* Ti$_{2}$N$_{2}$ClBr in Pmm2, -0.75% biaxial strain in the (001) plane: MACE-MPA-0+D3(BJ) (machine-learned potential) volume 17.2 Å³/atom
* Zn$_{4}$GeSi$_{3}$N$_{8}$ in P$\bar{4}$, -0.8% biaxial strain in the (110) plane: PET-OMAD-S (machine-learned potential) volume 10.4 Å³/atom
* KTO in Pm$\bar{3}$m: PBEsol volume 12.7 Å³/atom; vs experimental value: volume 12.69 Å³/atom (298 K, diffraction)
* Na$_{3}$BiSbCl$_{9}$ in P3m1: PBE volume 35.9 Å³/atom
* Sr2SeSO2 in Cc: PBEsol volume 20.9 Å³/atom
* MgZn$_{4}$S$_{5}$ in I$\bar{4}$: PBEsol volume 19.9 Å³/atom
* Tb$_{2}$Ni$_{12}$As$_{7}$ in P$\bar{6}$: PBE volume 13.8 Å³/atom
* Li$_{4}$In$_{3}$CoO$_{8}$ in C2/m: PBE+U volume 10.8 Å³/atom
* Ba$_{3}$HfZr$_{2}$O$_{9}$ in P4/mmm: PBE volume 15.0 Å³/atom
* In5P2As3 in Imm2, -0.75% biaxial strain in the (010) plane: PBEsol volume 26.7 Å³/atom
* GeSiCSn in Pmm2: PET-OMAD-S (machine-learned potential) volume 18.1 Å³/atom
* PbSi$_{2}$ in C2/m: PET-OMat-S (machine-learned potential) volume 26.4 Å³/atom
* hafnium orthosilicate in Cmmm: LDA volume 10.0 Å³/atom; vs experimental value: HfSiO4 (I41/amd): volume 10.73 Å³/atom (diffraction)
* PbSi$_{7}$C$_{8}$ in P3m1: GFN1-xTB (tight binding) volume 11.9 Å³/atom
* 14H-SiC in P3m1, -1.6% biaxial strain in the (0001) plane: Tersoff (force field) volume 9.8 Å³/atom; vs experimental value: unstrained SiC (P3m1): volume 10.35 Å³/atom (diffraction)
* Mo$_{5}$Ge$_{3}$ in I4/mcm, +0.8% biaxial strain in the (001) plane: PET-MAD-S 1.6 (machine-learned potential) volume 15.2 Å³/atom
* lithium nitride hydride in I4$_{1}$/a: PBEsol volume 9.5 Å³/atom; vs experimental value: volume 9.79 Å³/atom (293 K, diffraction)
* PtPdGeSi in P2$_{1}$/m: optB88-vdW volume 16.4 Å³/atom
* HfTiV$_{2}$O$_{8}$ in Pm, -2% biaxial strain in the (001) plane: PBEsol volume 16.4 Å³/atom
* RuCoPd$_{2}$Si$_{8}$ in P4mm: PET-OMat-S (machine-learned potential) volume 15.1 Å³/atom
* NiRh2O4 in Fd-3m: PBEsol (remark: not the ground state) volume 10.7 Å³/atom
* InGaN$_{2}$ in P3m1, +1% biaxial strain in the (10-10) plane: PET-MAD-S 1.6 (machine-learned potential) volume 13.6 Å³/atom
* In$_{2}$NSb in R3m: PBE+D3 volume 24.6 Å³/atom
* CdZn$_{2}$S$_{3}$ in Imm2: PBE volume 22.0 Å³/atom
* Al2CO in P-6m2, at 6 GPa: r2SCAN volume 10.1 Å³/atom
* HfTi2N3 in P-3m1, -0.8% biaxial strain in the (11-20) plane: MACE-MPA-0 (machine-learned potential) volume 10.2 Å³/atom
* Pb2BiNbO6 in Amm2: AM05 volume 17.3 Å³/atom
* HZO in Cmmm: SevenNet-l3i5+D3(BJ) (machine-learned potential) volume 12.9 Å³/atom
* Ba4Zr3SnO12 in P4/mmm, +2% biaxial strain in the (001) plane: MACE-MPA-0 (machine-learned potential) volume 15.7 Å³/atom
* R8 silicon: LDA volume 17.6 Å³/atom; vs experimental value: Si (Fd-3m): volume 20.02 Å³/atom (298 K, diffraction)
* Ge$_{4}$Se$_{3}$Te in Pm: r2SCAN+rVV10 volume 24.8 Å³/atom
* CrPd$_{3}$Co$_{2}$O$_{6}$ in C2/m, -0.75% biaxial strain in the (001) plane: PBEsol volume 10.2 Å³/atom